First-principles data

At the vdW-DF2 level, Mg2Zn4Se4TeS in Cm, no. 8 (remark: doubtful: it includes the strain energy of another functional's geometry) shows a formation enthalpy of -0.98 eV atom⁻¹.
According to vdW-DF-C09, an As-for-S substitution (As_S) (site 1 of 4) in ordered In0.75Ga0.25S in P2/m, no. 10 (1 in 16) (remark: doubtful: it includes the strain energy of another functional's geometry) has a ΔE_sub of 1.82 eV.
According to HSE, ThFe2Ge2 in I4/mmm, no. 139 (remark: doubtful: it includes the strain energy of another functional's geometry) has a formation enthalpy of -0.04 eV atom⁻¹.
At the GGA-PBEsol level, a (11-20) slab of Mg3Hf2 in R-3m, no. 166 (6.3 Å film) shows a surface energy γ of 1.31 J m⁻².
According to r²SCAN+D3(BJ)-ATM, a Se-for-O substitution (Se_O) in rutile SnO2 in P42/mnm, no. 136 (6.25% Se) has a computed widest gap in the density of states around EF of 0.875 eV and a computed ε(lowest unoccupied) − ε(highest occupied) of 0.875 eV. In experiments on undoped SnO2 (tetragonal, P42/mnm), the band gap is 3.6 eV.
According to vdW-DF3-opt2, a sheet of NiS2 in P21/c (1 layer) has a computed Eg of 0.96 eV. Measurements on bulk NiS2 (cubic pyrite, Pa-3) find a band gap of 0.5 eV (optical spectroscopy).
At the SG4 level, a (110) slab of Zr5Zn in P4/mmm, no. 123 (8.9 Å film) (remark: doubtful: it includes the strain energy of another functional's geometry) shows a surface energy γ of 1.70 J m⁻².
At the SCAN+rVV10 level, ordered Nb2Te2.5S0.5 in Cm, no. 8 (remark: doubtful: it includes the strain energy of another functional's geometry) shows a formation enthalpy of -0.57 eV atom⁻¹.
According to GGA-PBEsol, Sr3Al2Ge4 in C2/m, no. 12 has a mean atomic volume of 23.9 Å³ per atom.
At the HSEsol level, a (100) slab of Pt4Ni5 in I4/mmm, no. 139 (11.7 Å film) (remark: doubtful: the cells may be in different spin or electronic states, so their differences needn't come from the stated change) shows a net magnetic moment μ of 0.74 μB per atom.
At the HSE level, Al substituting for In (site 2 of 3) in In3Ga5P7Sb in Pm (1 in 6) shows a computed widest gap in the density of states around EF of 0.514 eV and a computed ε(lowest unoccupied) − ε(highest occupied) of 0.514 eV.
According to sX-LDA, Ti2C in P-3m1 has a density of states N(E) averaged over approximately EF ± 0.2 eV of 0.611 states/eV per atom and a mean Fermi speed of 3.191 10⁵ m/s.
According to MACE-MPA-0 (machine-learned potential), Sc6O5 in C2/m, no. 12 has a lowest ω_opt(Γ) (< 0 if imaginary) of 125.4 cm-1.
At the GGA-PBEsol level, LiMgCu12Al2 in Imm2, no. 44 shows a formation enthalpy of -0.13 eV atom⁻¹.
At the r²SCAN level, a Si-for-P substitution (Si_P) (site 2 of 2) in ordered GaP0.75Sb0.25 in I-42m, no. 121 (1 in 12) shows a lattice parameter a of 5.602 Å, a length of lattice vector c of 11.34 Å, a mean dopant–neighbour distance over the 4 closest atoms of 2.398 Å and a relative variation of the volume per atom of 0.443 %.
According to HSE, TiTa2Mo6 in P-31m (remark: doubtful: it includes the strain energy of another functional's geometry) has a formation enthalpy of -0.11 eV atom⁻¹.
According to GGA-PBEsol, a neutral vacancy on the Ga sublattice (V_Ga) (site 1 of 6) in InGa6P5As2 in R3m, no. 160 (42-atom cell) (remark: doubtful) has a total magnetic moment per cell of 0.250 Bohr magnetons and a largest atomic spin magnetic moment of 0.047 Bohr magnetons.
At the HSE12 level, a neutral vacancy on the Zn sublattice (V_Zn) in RhCoZnAl in F-43m, no. 216 (32-atom cell) shows a density of states N(E) averaged over approximately EF ± 0.4 eV of 0.308 states/eV per atom.
According to GGA-PBEsol, a neutral vacancy on the Ni sublattice (V_Ni) (site 2 of 2) in TaNi6Ga in P-6m2, no. 187 (24-atom cell) has a density of states N(E) averaged over approximately EF ± 0.4 eV of 0.624 states/eV per atom.
At the HSE level, a (010) slab of TiMo in Pmmn, no. 59 (8.9 Å film) (remark: doubtful: it includes the strain energy of another functional's geometry) shows a surface energy γ of 2.49 J m⁻².
At the GGA-PBEsol level, a neutral Y vacancy in YScAl2N4 in P2/m (32-atom cell) (remark: doubtful: the moment doesn't fit the electron count, so bands are partly filled on this k-mesh) shows a total magnetic moment per cell of 2.294 Bohr magnetons and a largest atomic spin magnetic moment of 0.201 Bohr magnetons.
At the r²SCAN level, Co2RuNiCu3 in Amm2, no. 38 (remark: doubtful) shows a ΔE_mix vs. I4mm Co3NiCu3 and I4mm Ru3NiCu3 of 19.82 meV per atom.
At the GGA-PBEsol level, Pd substituting for Cd in Cu2CdGeTe4 in I-42m (1 in 4) shows a ΔE_sub of 0.49 eV.
At the LDA level, a (11-20) slab of Al2WO6 in P-31m, no. 162 (4.8 Å film) shows a computed minimum direct band gap of 3.117 eV.